When Sr2Mg15Hg2 (R-3m) is calculated with DFT (r2SCAN), the formation energy from the elements is -0.09 eV/atom. We ran DFT (r2SCAN) on cubic LiTiAl6 (No. 225) and found that its formation energy from the elements is -0.24 eV/atom. When monoclinic LiAlF4 (No. 14) is calculated with DFT (r2SCAN), the formation energy from the elements is -3.64 eV/atom. We ran DFT (r2SCAN) on rhombohedral K2Ca(TeO3)2 (No. 166) and found that its formation energy from the elements is -1.83 eV/atom. When Ta2AuN (P-6m2) is calculated with DFT (r2SCAN), the formation energy from the elements is -0.64 eV/atom. We ran r2SCAN+rVV10 on monoclinic K3SnS3 (No. 12) and found that its formation energy from the elements is -1.20 eV/atom. When orthorhombic BaAg3CuS3 (No. 63) is calculated with DFT (r2SCAN), the formation energy from the elements is -0.76 eV/atom. When tetragonal CuAg4Al8 (No. 107) is calculated with r2SCAN+rVV10, the formation energy from the elements is -0.03 eV/atom. When tetragonal InTiNbO6 (No. 77) is calculated with DFT (r2SCAN), the formation energy from the elements is -2.73 eV/atom. We ran DFT (r2SCAN) on rhombohedral Ag5O2 (No. 166) and found that its formation energy from the elements is 0.03 eV/atom. When TlCaSbTe3 (C2/m) is calculated with rev-vdW-DF2, the formation energy from the elements is -0.69 eV/atom. We ran r2SCAN+rVV10 on alpha-GeTe (spin polarisation off) and found that its formation energy from the elements is -0.04 eV/atom. In experiments on GeTe (R3m), the formation enthalpy is -7.8 kcal/mol (298 K). We ran DFT (r2SCAN) on tetragonal Zr2N (No. 136) and found that its formation energy from the elements is -1.39 eV/atom. We ran DFT (r2SCAN) on hexagonal Au2InGa2 (No. 194) and found that its formation energy from the elements is -0.27 eV/atom. We ran hybrid DFT (HSE06) on trigonal LuSnSbO6 (No. 149) and found that its formation energy from the elements is -2.16 eV/atom. We ran DFT (r2SCAN) on A15 Mo3Ga (No. 223) and found that its formation energy from the elements is -0.19 eV/atom. Experimentally, it has a formation enthalpy of -66.4 kJ/mol (powder, high-temperature direct synthesis calorimetry). When trigonal BiPdTe (No. 164) is calculated with DFT (LDA), the formation energy from the elements is -0.30 eV/atom. We ran r2SCAN+rVV10 on monoclinic Rb2MgSiSe4 (No. 5) and found that its formation energy from the elements is -1.22 eV/atom. We ran DFT (r2SCAN) on NdTiNbO6 (Pna21) and found that its formation energy from the elements is -3.38 eV/atom. When Hf2SnO5 (Amm2) is calculated with DFT (r2SCAN), the formation energy from the elements is -3.08 eV/atom. When xenotime-type LuPO4 is calculated with r2SCAN+D4, the formation energy from the elements is -3.31 eV/atom. Measurements on it find a formation enthalpy of -1956 kJ/mol (powder, 298.15 K, oxide-melt solution calorimetry). We ran r2SCAN+rVV10 on rhombohedral Y2PI2 (No. 166) and found that its formation energy from the elements is -1.77 eV/atom. We ran r2SCAN+rVV10 on trigonal Be10P2Se7 (No. 156) and found that its formation energy from the elements is -0.77 eV/atom. We ran DFT (r2SCAN) on trigonal Al2WO6 (No. 162) and found that its formation energy from the elements is -2.83 eV/atom.